iron antimonate in Cmmm, #65 was studied in r2SCAN+U, where its largest atomic moment equals 4.03 μB, its magnetisation equals 0.00 T and its lead of parallel spins over the best other order equals -30 meV per magnetic atom. Within r2SCAN, TlMnCl4 in R-3 is found to have a largest atomic moment of 3.61 μB, a magnetisation of 0.29 T and a lead of parallel spins over the best other order of 45 meV per magnetic atom. Within r2SCAN+U, TiVO3 in R3c is found to have a largest atomic moment of 1.96 μB, a magnetisation of 0.00 T and a lead of parallel spins over the best other order of -57.9 meV per magnetic atom. Within r2SCAN, Cs3Fe4(PO4)4 in P1, #1 (remark: the magnetic order is undecided) is found to have a largest atomic moment of 3.48 μB, a magnetisation of 0.00 T and a size of the spin polarisation at Fermi level of 2 %. vanadium monoxide in Amm2, #38 was studied in r2SCAN+U+rVV10, where its largest atomic moment equals 2.12 μB, its magnetisation equals 0.00 T and its lead of parallel spins over the best other order equals -471 meV per magnetic atom. Within r2SCAN, CuFeO2 in Pna21 is found to have a largest atomic moment of 3.47 μB, a magnetisation of 0.00 T and a lead of parallel spins over the best other order of -282 meV per magnetic atom. In experiments on CuFeO2 (delafossite, rhombohedral, R-3m), the saturation moment per atom is 1.25 μB (powder, in a saturating field, 8 K, pulsed-field magnetization). In experiments on CuFeO2 (R-3m), the ordered moment is 4.4 μB (for Fe, by neutron diffraction). Within r2SCAN, Ca3Mn5O12 in R3 (remark: the magnetic order is undecided) is found to have a largest atomic moment of 3.93 μB, a magnetisation of 0.05 T and a lead of parallel spins over the best other order of -35 meV per magnetic atom. LuPaPt2 in Fm-3m, #225 was studied in r2SCAN (remark: the magnetic order is undecided), where its largest atomic moment equals 0.41 μB, its magnetisation equals 0.08 T, its size of the spin polarisation at Fermi level equals 32 % and its lead of parallel spins over the best other order equals 2.6 meV per magnetic atom.